| Compound | Symmetry | System | experiment | Method | Remark | Result |
|---|---|---|---|---|---|---|
| Al5In2P7 | I-4m2 | - | - | HISS+SOC | - | calculated E_gap 2.40 eV |
| Ga6AuLa | P4/mmm | ε_biax = -2% in the (100) plane | - | DFT-r2SCAN | - | unit-cell edge length c 7.556 Å; density 8.110 g/cc; mean nearest-neighbour distance 2.623 Å; distance from gold to the closest atom in its first coordination shell 2.602 Å; distance from Au to its farthest first-shell neighbor 2.657 Å; strain perpendicular to the (100) plane 2.127 % |
| MnPb2 | I4/mcm | - | - | DFT-PBEsol | - | mean density of states in a window of roughly ±0.2 eV centred on EF 0.676 states/eV per atom; highest spin magnetic moment among all atomic sites 3.519 μ_B |
| Ag5ZnHf6 | Cmm2 | - | - | DFT-r2SCAN | - | density 12.12 g/cc; mean nearest-neighbour distance 2.841 Å; a-axis length 4.812 Å; b lattice parameter 14.44 Å; unit-cell edge length c 6.607 Å; mean Zn-site bond distance (CN = 14) 3.073 Å |
| GaAuMg2S4 | I-42m | - | - | DFT-PBEsol | - | formation energy -0.91 eV/atom |
| ZrTiTe4 | P2/m | -1.2% biaxial strain in the (100) plane | ZrTiTe4 (P2/m): c = 6.55 Å (X-ray diffraction, on the paper's own axes) | r2SCAN+D3(BJ) | - | a-axis length 6.652 Å; b lattice parameter 3.840 Å; unit-cell edge length c 6.656 Å; density 6.343 g/cc; mean nearest-neighbour distance 2.797 Å; distance from tellurium to the closest atom in its first coordination shell 2.778 Å |
| half-Heusler NbIrGe | F-43m | - | NbIrGe (Pnma): volume 15.52 Å³/atom (diffraction) | optB88-vdW | - | V/N 18.3 A^3/atom |
| Hf6CNO | P312 | - | - | DFT-PBEsol | without LO-TO splitting | highest phonon wavenumber at q = 0 (without LO–TO splitting) 615 cm⁻¹ |
| Sr2Co3O5 | Immm | - | - | DFT-PBEsol | - | formation energy -1.56 eV/atom |
| GaAgFr2F6 | Fm-3m | ε_biax = -1.5% in the (111) plane | - | DFT-HSE06 | - | V/N 17.9 A^3/atom |
| trigonal BaSi2 | P-3m1 | - | - | DFT-HSE06 | - | mean density of states in a window of roughly ±0.4 eV centred on EF 0.225 states/eV per atom |
| In2KCsO2 | Cm | - | - | DFT-PBEsol | - | V/N 24.9 A^3/atom |
| Ba4AsI5 | C2/m | - | - | rev-vdW-DF2 | - | calculated E_gap 1.78 eV |
| ScHg2CuSe4 | I-4 | - | - | DFT-HSE06 | - | V/N 26.9 A^3/atom |
| AlSc2SiGe | Imm2 | - | - | DFT-r2SCAN | - | V/N 18.0 A^3/atom |
| ordered ReS0.5Te1.5 | P-3m1 | - | - | DFT (LDA) | - | mean density of states in a window of roughly ±0.4 eV centred on EF 0.862 states/eV per atom |
| zinc-blende CdTe | F-43m | - | band gap 1.49 eV (zincblende, 298 K, direct) | rMS-RPBEl | - | calculated Eg (direct) 0.851 eV |
| GaHf2C | P63/mmc | - | - | DFT-HSE06 | - | mean density of states in a window of roughly ±0.2 eV centred on EF 0.214 states/eV per atom |
| BaSrCaB2O6 | Cm | - | - | DFT-HSE06 | - | calculated E_gap 5.63 eV |
| KHBr2 | R-3m | - | - | DFT-PBEsol | doubtful: two programs disagree under PBEsol; without LO-TO splitting | highest phonon wavenumber at q = 0 (without LO–TO splitting) 975 cm⁻¹ |
| δ-AuSn | P63/mmc | - | - | vdW-DF2 | - | mean density of states in a window of roughly ±0.2 eV centred on EF 0.415 states/eV per atom; mean Fermi velocity ⟨vF⟩ 10.03 10⁵ m/s |
| Mg2SrP2 | I4/mmm | - | - | DFT-PBEsol | doubtful | static εr 34.2 |
| BiSb3S6 | Cm | - | - | DFT (LDA) | - | calculated E_gap 0.18 eV |
| NiGdAs | P63/mmc | - | - | DFT-r2SCAN | - | polycrystalline transverse sound velocity 2.466 km/s; Debye temperature from elastic wave velocities 309.7 K |